DFT results

Compound & Symmetry & Case & Theory & Remark & Volume [Å³ per atom] & measured \\
\hline
rhombohedral Hf$_3$Te$_2$Se & No. 155 & - & PBEsol & doubtful & 21.4 & - \\
C10H4N2S2 & P21/c & +1% biaxial strain in the (010) plane & PET-OMat-S+D3(BJ) (machine-learned potential) & - & 12.2 & unstrained C10H4N2S2 (P21/c): volume 12.86 Å³/atom (293 K, diffraction) \\
cubic Ta$_7$Ni & No. 229 & under biaxial strain of +0.75% in the (110) plane & HSE06 & - & 17.2 & - \\
B7As3Sb4 & R3 & - & PBEsol & - & 16.0 & - \\
tetragonal RhPt$_2$Cu$_4$Ni & No. 139 & - & r2SCAN+SOC & - & 12.7 & - \\
rhombohedral PbZrN$_2$ & No. 166 & - & PBEsol & - & 14.5 & - \\
cubic NiSe$_2$ & No. 205 & - & rVV10 & - & 18.2 & volume 17.67 Å³/atom (diffraction) \\
trigonal Au$_4$Ga$_3$Pb$_3$ & No. 156 & - & AM05 & - & 22.8 & - \\
tetragonal ErTi$_2$Ga$_4$ & No. 139 & - & MACE-MPA-0 (machine-learned potential) & - & 17.3 & volume 17.57 Å³/atom (diffraction) \\
Cr3Au7 & C2/m & - & r2SCAN & not the ground state & 17.0 & - \\
tetragonal Sr$_2$CuWO$_6$ & No. 87 & under biaxial strain of +0.75% in the (100) plane & r2SCAN & - & 12.6 & unstrained Sr2CuWO6 (I4/m): volume 12.40 Å³/atom (diffraction) \\
monoclinic RuCo$_6$ & No. 12 & - & MACE-MPA-0 (machine-learned potential) & - & 11.4 & - \\
cubic TaWNiAl & No. 216 & - & r2SCAN & - & 14.9 & - \\
tetragonal HfGeO$_4$ & No. 88 & under biaxial strain of +2.4% in the (110) plane & r2SCAN & - & 10.6 & unstrained HfGeO4 (I41/a): volume 10.34 Å³/atom (diffraction) \\
monoclinic MgSc$_2$Se$_2$S$_2$ & No. 5 & - & MACE-MPA-0+D3(BJ) (machine-learned potential) & - & 26.2 & - \\
cubic PbTi$_2$GeO$_6$ & No. 225 & pressurized to 8 GPa & r2SCAN & - & 11.4 & - \\